Calculated properties

DFT (LDA) run on PtSi in P6₃/mmc, #194, at 12 GPa finished: mean atomic volume = 14.7 Å^3/atom; vs lab value: PtSi (Pnma) at ambient pressure: volume = 14.95 Å³/atom (diffraction)
DFT-PBE run on HfZrN2 in P4/nmm, -1% biaxial strain in the (001) plane finished: mean atomic volume = 11.7 Å^3/atom
DFT-PBEsol run on RuCoSi2Sb2 in R3m, -1% biaxial strain in the (0001) plane finished: mean atomic volume = 17.1 Å^3/atom
DFT-PBE run on spinel ZnGa₂O₄ finished: mean atomic volume = 10.8 Å^3/atom